{"formula": "Ag2PdSn", "sg": "P4/mmm", "xc": "HSE06", "theoretical VBM–CBM gap [eV]": 0.00}
{"formula": "PtPdCu₆", "sg": "#123", "xc": "HSE06", "theoretical VBM–CBM gap [eV]": 0.00}
{"formula": "Li₂CrOBr₅", "sg": "#8", "xc": "revPBE0", "remark": "doubtful: it relaxed to a cell whose proportions differ from the given one's by over 8%", "theoretical VBM–CBM gap [eV]": 2.89}
{"formula": "MoAsP", "sg": "#31", "xc": "r²SCAN", "theoretical VBM–CBM gap [eV]": 0.00}
{"formula": "Ag₂CuAl", "sg": "#44", "xc": "MS-PBEl", "theoretical VBM–CBM gap [eV]": 0.00}
{"formula": "MgB₂Se₄", "sg": "#87", "xc": "LDA", "theoretical VBM–CBM gap [eV]": 1.12}
{"formula": "wurtzite InAs", "sg": "P63mc", "case": "+1.6% uniaxial strain along [0001]", "xc": "LAK", "theoretical VBM–CBM gap [eV]": 0.15, "measured": "InAs (wurtzite, P63mc): band gap = 0.48 eV (nanostructure, 10 K, polarized photocurrent spectroscopy)"}
{"formula": "Ni₂AgIn₃", "sg": "#65", "xc": "HSE06", "theoretical VBM–CBM gap [eV]": 0.00}
{"formula": "magnesium aluminate spinel", "sg": "#227", "xc": "evGW0@r²SCAN", "theoretical VBM–CBM gap [eV]": 8.49}
{"formula": "Sc2NbZn", "sg": "P4/mmm", "case": "-3.6% biaxial strain in the (100) plane", "xc": "TASK", "theoretical VBM–CBM gap [eV]": 0.00}
{"formula": "aluminum vanadate", "sg": "#12", "xc": "r²SCAN0", "theoretical VBM–CBM gap [eV]": 5.41}
{"formula": "HgBe₃S₃Se", "sg": "#160", "xc": "PBEsol+D3(BJ)", "theoretical VBM–CBM gap [eV]": 1.27}
{"formula": "GaAlS3", "sg": "Cmc21", "xc": "HSE06+D3(BJ)", "theoretical VBM–CBM gap [eV]": 3.40}
{"formula": "Mg₂CdC₃N₆", "sg": "#12", "xc": "AM05", "theoretical VBM–CBM gap [eV]": 2.87}
{"formula": "Ga₃AlAsSb₃", "sg": "#8", "xc": "r²SCAN", "theoretical VBM–CBM gap [eV]": 0.42}
{"formula": "1T-niobium disulfide", "xc": "LDA (VWN)", "theoretical VBM–CBM gap [eV]": 0.00, "measured": "NbS2 (phase not stated): band gap = 0 eV (a metal, no gap)"}